At the PBE+D3(BJ) level, PtS2 in P-3m1 shows an average volume per atom of 17.2 Å^3/atom. Experimentally, it has a volume of 18.26 Å³/atom (diffraction).

According to GGA-PBEsol, ordered Cd$_{0.5}$Zn$_{0.5}$O in R3m (at p = 8 GPa) has an average volume per atom of 13.1 Å^3/atom.

According to r2SCAN meta-GGA, InAlAs2 in P-3m1 has an average volume per atom of 20.7 Å^3/atom.

At the SevenNet-0 (machine-learned potential) level, ordered Ta$_{0.5}$Nb$_{0.5}$N in P3m1 shows an average volume per atom of 13.3 Å^3/atom.

According to SevenNet-0+D3(BJ) (machine-learned potential), Br3 Cl3 Cs2 Cu2 in Cm (+1.6% uniaxial strain parallel to [010]) has an average volume per atom of 27.9 Å^3/atom.

According to SCAN, Al1 Ga1 N1 P1 in Pmm2 has an average volume per atom of 15.1 Å^3/atom.

At the PET-OMat-S+D3(BJ) (machine-learned potential) level, Ge1 O8 Si1 Zr2 in I-4 (ε$_{biax}$ = +2% in the (100) plane) shows an average volume per atom of 10.5 Å^3/atom.

At the PET-MAD-S 1.6 (machine-learned potential) level, S4 Sn1 Ti1 in Imma (-0.5% uniaxial strain parallel to [001]) shows an average volume per atom of 21.8 Å^3/atom.

According to DFT-LDA, tetragonal HfH$_{2}$ has an average volume per atom of 8.3 Å^3/atom. Experiment gives it a volume of 8.77 Å³/atom (diffraction).

At the GGA-PBE level, Al1 Mo1 Ta1 W1 in F-43m shows an average volume per atom of 16.3 Å^3/atom.

According to optB88-vdW, Br8 Sb1 Ta1 in P2/m has an average volume per atom of 31.3 Å^3/atom.

According to GGA-PBEsol, V3Co in Pm-3n has an average volume per atom of 12.1 Å^3/atom.